compound & space group & system & theory & remark & result & experimental value \\
\hline
C54 TiSi2 & Fddd & - & optB86b-vdW & - & N(E) within ~0.2 eV of E$_F$ 0.358 states/eV per atom & - \\
magnesium metagermanate & C2/m & - & PBE+D3(BJ) & - & CBM effective mass 0.35 m₀ & - \\
Y2ScAlN4 & R3m & neutral Sc vacancy, 32-atom cell & DFT-PBE & doubtful: the moment doesn't fit the electron count, so bands are partly filled on this k-mesh & computed widest gap in the density of states around E$_F$ 0.258 eV; computed electronic gap between occupied and empty levels 0.000 eV & - \\
TaW$_2$N$_3$ & P-6m2 & - & LAK & - & N(E) within ~0.4 eV of E$_F$ 0.450 states/eV per atom & - \\
CdAs & Pbca & - & DFT-PBEsol & - & unit-cell parameter a 5.949 Å; unit-cell edge length b 7.797 Å; c 8.004 Å; crystallographic density D$_x$ 6.703 g/cc; mean NN distance 2.541 Å; shortest interatomic contact 2.457 Å & a = 5.993, b = 7.819, c = 8.011 Å (powder, X-ray diffraction, on the paper's own axes), density 6.63 g/cm³ (orthorhombic) \\
PtNiSi & P3m1 & - & DFT-PBE & - & lowest q = 0 optical phonon frequency ν$_{opt}$ (minus sign if imaginary) 91.33 cm-1 & - \\
AgGaBr4 & C2/m & - & PBE+D3 & - & CBM effective mass 0.35 m₀ & - \\
Cd4SeTe3 & R3m & - & DFT-PBE & - & V/N 34.7 Å³ per atom & - \\